How well do first-principles methods describe C10H4N2S2 (P21/c)?

Volume
- calculated, rVV10: 12.18 Å³/atom
- calculated, PET-OMat-S+D3(BJ) (machine-learned potential): 12.06 Å³/atom
- calculated, r²SCAN+D4: 12.29 Å³/atom
- calculated, r²SCAN+D3(BJ): 12.17 Å³/atom
- calculated, r²SCAN+rVV10: 12.05 Å³/atom
- calculated, HSE06+D3(BJ): 12.33 Å³/atom
- measured: 12.86 Å³/atom (293 K, diffraction)